First-principles data

Formula & Space group & Case & experiment & Method & Result \\
\hline
Al$_2$GaAs$_3$ & Imm2, orthorhombic & - & - & MS2 & computed bandgap 1.73 eV \\
ScGeGaTe4 & I-4m2 & - & - & GGA-PBEsol & DOS near E$_F$ (about ±0.2 eV) 0.500 states/eV per atom \\
ordered Mg$_{0.25}$Cd$_{0.75}$S & Amm2, orthorhombic & - & - & WC & V/N 24.5 Å^3/atom \\
ordered In$_{0.25}$Ga$_{0.25}$Al$_{0.5}$N & Pm, monoclinic & -1.2% (010) biaxial strain & - & GGA-PBEsol & V/N 11.7 Å^3/atom \\
Ni4Ag3In3 & P2/m & +2.25% biaxial strain in the (100) plane & - & GGA-PBE & DOS near E$_F$ (about ±0.2 eV) 0.634 states/eV per atom; energy relative to the unstrained structure 8.613 meV per atom; average in-plane stress (σ$_{xx}$ + σ$_{yy}$)/2 (tensile > 0) 3.448 GPa \\
alpha-Ga$_2$O$_3$ & R$\bar{3}$c, rhombohedral & -1.2% (0001) biaxial strain & unstrained Ga2O3 (C2/m): volume 10.44 Å³/atom (273 K, diffraction) & r²SCAN & V/N 9.5 Å^3/atom \\
Co2HfSi2 & I4/mmm & -2.4% biaxial strain in the (001) plane & - & LDA (VWN) & DOS near E$_F$ (about ±0.2 eV) 0.431 states/eV per atom \\
ordered Ge$_{1.5}$Si$_{1.5}$N$_4$ & Pm, monoclinic & +3% (100) biaxial strain & - & HSE06@PBE & computed minimum direct energy gap 4.136 eV \\